Computed values

Crystal	Method	Calculated E_gap [eV]	measured
orthorhombic BaZn2As2	hybrid DFT (HSE06)	0.78	BaZn2As2 (tetragonal ThCr2Si2-type (beta), I4/mmm): band gap = 0.23 eV (ceramic, four-probe dc conductivity)